DFT results

hexagonal AsN₂SbZr₄ (space group P-6m2)
functional: DFT-HSE06
volume: 16.4 Å^3/atom

hcp cadmium metal, under uniaxial strain of -0.75% in the [11-20] direction
functional: MACE-MPA-0 (machine-learned potential)
volume: 23.0 Å^3/atom
experiment: unstrained Cd (P63/mmc): volume = 21.59 Å³/atom (diffraction)

monoclinic As₂BrCClSr₂ (space group Cm), under uniaxial strain of -1% in the [010] direction
functional: SevenNet-0+D3(BJ) (machine-learned potential)
remark: doubtful: it relaxed to a cell whose proportions differ from the given one's by over 8%
volume: 26.8 Å^3/atom

cubic Br₃ClRb₄ (space group Pm-3m), under uniaxial strain of +2.4% in the [110] direction
functional: PET-MAD-S 1.6+D3(BJ) (machine-learned potential)
volume: 39.6 Å^3/atom

monoclinic Al₂CdSe₂Te₂ (space group C2)
functional: DFT-r2SCAN
volume: 29.6 Å^3/atom

monoclinic Mg₂S₂Se₃TeZn₄ (space group C2)
functional: DFT-r2SCAN
volume: 23.7 Å^3/atom

trigonal As₆C₆Mn₂Ru (space group P-31m)
functional: DFT-PBEsol
volume: 20.1 Å^3/atom

tetragonal AuIn₂Zr (space group P4/mmm)
functional: OFR2
volume: 20.2 Å^3/atom